Calculated properties

formula  symmetry  system  functional  remark  highest Γ-point phonon frequency [cm⁻¹]  observed
MoSi2-type Pd2Hf  -  +2.4% biaxial strain in the (001) plane, other dimensions held  GGA-PBE  without LO-TO splitting  175  -
Pb4S3Se  R-3m  -2.4% uniaxial strain along [0001]  GGA-PBE  without LO-TO splitting  222  -
cubic SrH2  No. 225  -  GGA-PBEsol  without LO-TO splitting  859  -
NiS  P42/mmc  -  GGA-PBEsol  without LO-TO splitting  422  NiS (R3m): highest zone-centre phonon = 370 cm⁻¹ (Raman)
GaSb  -  +3% uniaxial strain along [110], other dimensions held  MACE-MPA-0 (machine-learned potential)  without LO-TO splitting  194  unstrained GaSb (zinc blende, F-43m): highest zone-centre phonon = 225.6 cm⁻¹ (Raman scattering)
rock-salt TiC  No. 225  -1% uniaxial strain along [001]  MEAM (force field)  without LO-TO splitting  712  -
trigonal ZnCd3Se2Te2  No. 156  -4.5% uniaxial strain along [0001], other dimensions held  GGA-PBE  without LO-TO splitting  218  -
Mg2Zn4SSe5  P3m1  -  MACE-MPA-0+D3(BJ) (machine-learned potential)  without LO-TO splitting  327  -
hexagonal ordered Si0.5Ge0.5  No. 187  -  DFT-LDA  without LO-TO splitting  493  Si0.5Ge0.5 (diamond-type random alloy, Fd-3m): highest zone-centre phonon = 490 cm⁻¹ (film, 300 K, Raman scattering)
rhombohedral GeTe  -  -1.5% biaxial strain in the (11-20) plane  GGA-PBE  without LO-TO splitting  133  unstrained GeTe (rhombohedral, R3m): highest zone-centre phonon = 123 cm⁻¹ (A1 mode, Raman)
CoCuCr4O8  F-43m  -  MACE-MPA-0 (machine-learned potential)  not the ground state; without LO-TO splitting  582  -
anatase TiO2  -  +2% biaxial strain in the (001) plane, other dimensions held  Buckingham (force field)  without LO-TO splitting  738  unstrained TiO2 (anatase, I41/amd): highest zone-centre phonon = 639 cm⁻¹ (powder, Raman)